According to DFT-PBEsol, In2NBi (P4/nmm) has a density of electronic states g(E) within roughly 0.2 eV on either side of the Fermi level of 0.419 states/eV per atom.

According to DFT-HSE06, CaInVF$_6$ (P312) (-0.75% uniaxial strain parallel to [0001]) has a net magnetization of 0.22 Bohr magnetons per atom.

At the HSE12s level, MoCrN (P4/nmm) (on the lattice of NbCrN) shows a calculated electronic band gap of 0.00 eV.

At the DFT-r2SCAN level, NiSiO$_3$ (R3c) shows a ΔE$_f$ of -2.07 eV/atom.

According to rVV10, TiCoGe (P$\bar{6}$2m) has a volume of 14.1 Å3/atom.

According to MGGAC, EuCu$_2$Sn$_2$ (C2/m) (using the CaCu$_2$Sn$_2$ cell parameters) has a spin polarization P close to the Fermi level of 61.88 % and a largest local spin magnetic moment μ$_{spin}$ of 6.504 Bohr magnetons.

According to DFT-PBEsol, Y$_2$ZnGa (Amm2) has a lowest zone-center optical phonon frequency (negative if imaginary) of 108.0 cm-1.

According to PBEsol+D3, In3AlS6 (R3) has an electron band mass of 0.11 m₀.

At the DFT-PBEsol level, Au3NbSe2Te2 (Cmm2) (remark: doubtful) shows a total (electronic + ionic) dielectric constant of 10.9.

According to DFT-HSE06, SnO2 (Pbca) (remark: without LO-TO splitting) has a highest Γ-point phonon frequency of 755 cm-1. When SnO2 (rutile, P42/mnm) is measured, the highest zone-centre phonon is 782 cm⁻¹ (single crystal, B2g).

According to DFT (LDA), In$_5$GaSe$_3$S$_3$ (P3m1) has an electron band mass of 0.09 m₀.

According to PET-OMat-S (machine-learned potential), half-Heusler TiPtGe (under biaxial strain of +1.6% in the (001) plane, other dimensions fixed) (remark: without LO-TO splitting) has a highest Γ-point phonon frequency of 222 cm-1.

At the DFT-r2SCAN level, HgZn$_3$SSe$_3$ (Cm) shows a volume of 23.4 Å3/atom.

At the DFT-PBEsol level, CdZnTe2 (Pmm2) (-2% biaxial strain in the (001) plane) shows a lowest zone-center optical phonon frequency (negative if imaginary) of 26.46 cm-1.

According to MS-B86bl, ScTe (P-6m2) has a volume of 25.6 Å3/atom. As measured, ScTe (P63/mmc) has a volume of 24.71 Å³/atom (293 K, diffraction).

At the DFT-HSE06 level, ordered ZnSe$_{0.8}$Te$_{0.2}$ (R3m) shows a ΔE$_f$ of -0.80 eV/atom.